First-principles data

Hf₃ZrO₈ (P4̄2m), (001) in-plane biaxial strain of +0.5% / PBEsol / strain-induced change in total energy 0.883 meV per atom / mean in-plane stress σ∥ (positive = tensile) 2.967 GPa
orthorhombic CrVO4 (Cmcm), -1% uniaxial strain along [001] / PBE+U / magnetic moment per atom 0.50 μB per atom
GaSb-I / PET-MAD-S 1.6 (machine-learned potential) (remark: without LO-TO splitting) / ω_max(Γ) 221 cm-1; vs experiment: highest zone-centre phonon 226 cm⁻¹ (by Raman scattering, on a bulk sample)
SnGeS₂ (R3̄m) / MACE-MPA-0 (machine-learned potential) / G_VRH 25.83 GPa / E_Hill 68.45 GPa / elastic stiffness constant C11 95.47 GPa / elastic stiffness constant C12 39.56 GPa / elastic stiffness constant C13 56.58 GPa / elastic stiffness constant C33 91.36 GPa